Simulation summary

CoFe [No. 74], ε<sub>biax</sub> = +0.8% in the (001) plane
functional: GGA-PBEsol
volume: 11.0 Å³ per atom
experimental value: unstrained CoFe (Pm-3m): volume = 11.66 Å³/atom (diffraction)

rocksalt hafnium(III) nitride [No. 225]
functional: GGA-PBEsol
remark: without LO-TO splitting
top optical phonon: 509 cm⁻¹

CdHgTe<sub>2</sub> [No. 156], P = 4 GPa
functional: HSE
calculated smallest direct gap: 0.604 eV

PtBi2 [P31m]
functional: DFT-LDA
density of states within about 0.4 eV of the Fermi level: 0.415 states/eV per atom